Computed values

compound; space group; experiment; theory; result
24R-silicon carbide; -; volume = 10.37 Å³/atom (24-layer polytype, diffraction); PET-MAD-S 1.6+D3(BJ) (machine-learned potential); V/N 10.2 Å^3/atom
PbSnSe2; R-3m, No. 166; -; DFT-PBE; bulk modulus 47 GPa